Computed values

HSE predicts that Pd$_2$La$_2$O$_7$ [Fd$\bar{3}$m] (same cell size and shape as La$_2$Ni$_2$O$_7$) has a calculated smallest direct gap of 2.856 eV.

r2SCAN+SOC predicts that GeSc$_2$Te$_4$ [I$\bar{4}$m2] has a calculated smallest direct gap of 0.232 eV.

HSE06+D3 gives C$_3$S$_2$ [Cmce] (+3% shear deformation between [100] and [010]) a calculated smallest direct gap of 2.914 eV, an energy relative to the unstrained cell of 0.119 meV/atom and a shear stress of 0.050 GPa.

HSE gives Hf$_2$PbBaO$_6$ [Pmm2] a calculated smallest direct gap of 4.965 eV.

HSE predicts that ZnAu$_2$GeS$_4$ [Pmn2$_1$] has a calculated smallest direct gap of 2.018 eV.

GGA-PBEsol predicts that La$_3$AsS$_3$ [P2$_1$/m] (uniaxial strain ε = -0.8% along [001]) (remark: doubtful: the gap is so narrow that the bands may be crossed or inverted) has a calculated smallest direct gap of 0.135 eV.

HSE gives ordered Bi$_2$Se$_{1.5}$Te$_{1.5}$ [R3m] a calculated smallest direct gap of 0.605 eV.

TASK gives C$_6$H$_4$BCl$_3$N$_2$Se [C2/m] a calculated smallest direct gap of 2.106 eV.

HSE06+D3 predicts that Al2TeS4 [C2/m] (+3% shear strain between [010] and [100]) has a calculated smallest direct gap of 2.652 eV, a hole mass (harmonic mean over directions) of 0.964 m_e, an energy relative to the unstrained cell of 0.212 meV/atom and a shear stress of 0.089 GPa.

GW (G₀W₀@HSE06) predicts that Ar [Fm-3m] (at 4 GPa) has a calculated smallest direct gap of 13.79 eV. As measured, Ar (solid, Fm-3m) at ambient pressure has a band gap of 13.85 eV (exciton series limit, solidified gas, electron energy loss).

HSE predicts that SbGaO$_3$ [Pnma] has a calculated smallest direct gap of 3.339 eV and a median energy of the optical transitions of 7.377 eV.

DD-r2SCANH gives scheelite-type VScO$_4$ (under biaxial strain of +1% in the (001) plane) a calculated smallest direct gap of 4.322 eV. When unstrained VScO4 (I41/amd) is measured, the optical gap is 3.49 eV (77 K, lowest band of the luminescence excitation spectrum).